{"compound": "Br4CaCsRb", "space_group": "I4mm, tetragonal", "method": "hybrid DFT (HSE06)", "theoretical minimum direct band gap [eV]": 5.60, "theoretical fundamental gap including spin–orbit effects [eV]": 5.40}
{"compound": "Br6InLiRb2", "space_group": "Fm-3m, cubic", "method": "hybrid DFT (HSE06)", "theoretical minimum direct band gap [eV]": 2.86, "theoretical fundamental gap including spin–orbit effects [eV]": 2.76}
{"compound": "O5Ta2", "space_group": "Pbam, orthorhombic", "method": "hybrid DFT (HSE06)", "theoretical minimum direct band gap [eV]": 4.59, "theoretical fundamental gap including spin–orbit effects [eV]": 4.56, "theoretical E_g^dir (with SOC) [eV]": 4.56, "experimental value": "O5Ta2 (Amm2): band gap = 4.0 eV (powder, diffuse reflectance); O5Ta2 (phase not stated): band gap = 4.0 eV (approximate)"}
{"compound": "As2GdO2YZn2", "space_group": "P4mm, tetragonal", "method": "hybrid DFT (HSE06)", "theoretical minimum direct band gap [eV]": 1.78}
{"compound": "CdF6InNa", "space_group": "P42nm, tetragonal", "method": "hybrid DFT (HSE06)", "theoretical minimum direct band gap [eV]": 6.41, "theoretical fundamental gap including spin–orbit effects [eV]": 6.10}
{"compound": "CsCu2I2Cl", "space_group": "P21/m", "method": "r2SCAN+rVV10", "theoretical minimum direct band gap [eV]": 2.39, "theoretical fundamental gap including spin–orbit effects [eV]": 2.33}
{"compound": "CuFeRh4Se8", "space_group": "F-43m, cubic", "method": "hybrid DFT (HSE06)", "theoretical minimum direct band gap [eV]": 1.05}
{"compound": "Na2NpN3", "space_group": "C2/m", "method": "hybrid DFT (HSE06)", "theoretical minimum direct band gap [eV]": 2.14, "theoretical fundamental gap including spin–orbit effects [eV]": 1.63, "theoretical E_g^dir (with SOC) [eV]": 1.67}